Computed values

[PBEsol] Sr2CaF6 in Immm, orthorhombic, under biaxial strain of +3.6% in the (001) plane (remark: without LO-TO splitting): ω_max(Γ) = 325 cm-1
[LDA] InGaO3 in P6_3/mmc, hexagonal, under biaxial strain of +1.6% in the (0001) plane: average volume per atom = 11.4 Å^3/atom; vs experimental value: unstrained InGaO3 (P63/mmc): volume 11.42 Å³/atom (diffraction)
[LDA] CsCl-type LaZn in Pm-3m, cubic, -3% biaxial (111) strain at constant perpendicular cell length: DOS within ~0.2 eV of E_F = 0.901 states/eV per atom, average v_F = 5.062 10⁵ m/s, energy difference ΔE with respect to the unstrained lattice = 20.24 meV/atom, average of the two in-plane principal stresses (tension taken as positive) = -4.749 GPa
[SevenNet-l3i5 (machine-learned potential)] PtNi3Pb2Si2 in Pm, monoclinic: polycrystalline shear modulus in the Voigt-Reuss-Hill approximation = 25.90 GPa, modulus of elasticity (Hill average) = 70.52 GPa
[PBE+D4] KAlSTe in Pmm2, orthorhombic, P = 3 GPa: DOS within ~0.2 eV of E_F = 0.054 states/eV per atom
[SevenNet-0 (machine-learned potential)] TiTa in Cmmm, orthorhombic (remark: without LO-TO splitting): ω_max(Γ) = 132 cm-1
[PBE] Gd2CuO4 in I4/mmm, tetragonal, ε_[001] = -0.5%, uniaxial (remark: doubtful): DOS within ~0.2 eV of E_F = 0.109 states/eV per atom, spin polarisation near the Fermi level = 5.40 %
[PBEsol0] 2H-WSe2: theoretical minimum vertical band gap = 2.879 eV; vs experimental value: smallest direct gap 1.78 eV (2H, single crystal, 117 K, A exciton series limit, n = 2 to 5, thickness above 200 nm, exciton absorption series)
[PBE] KLiPdBr4 in Pmmm, orthorhombic: theoretical E_g = 0.92 eV
[PBE] BaPbF2Cl2 in R-3m, rhombohedral: average volume per atom = 27.0 Å^3/atom
[MACE-MPA-0 (machine-learned potential)] Li2AuGa in F-43m, cubic: lowest q = 0 optical phonon frequency ν_opt (minus sign if imaginary) = 118.9 cm-1
[r2SCAN] SbVBr8 in P2, monoclinic (remark: doubtful: it includes the strain energy of another functional's geometry): enthalpy of formation = -0.88 eV atom⁻¹
[PET-OMAD-S (machine-learned potential)] V2O3 in R-3m, rhombohedral: polycrystalline shear modulus in the Voigt-Reuss-Hill approximation = 23.20 GPa, modulus of elasticity (Hill average) = 63.49 GPa, elastic constant C11 = 242.8 GPa, elastic constant C12 = 190.0 GPa, elastic constant C13 = 47.61 GPa, elastic constant C33 = 39.63 GPa; vs experimental value: V2O3 (α-Al2O3 type (trigonal), R-3c): shear modulus 80.18 GPa (single crystal, 273 K, Hill average, ultrasonic pulse)
[rVV10] GeAs2S2Te2 in Imm2, orthorhombic, P = 3 GPa: theoretical E_g = 0.00 eV
[r2SCAN+D3(BJ)] ordered Cd0.5Zn0.5Se0.5Te0.5 in Pmm2, orthorhombic: theoretical E_g = 0.83 eV
[PBE+D3] wurtzite InAs, P = 3 GPa: average volume per atom = 27.5 Å^3/atom; vs experimental value: InAs (F-43m) at ambient pressure: volume 27.79 Å³/atom (diffraction)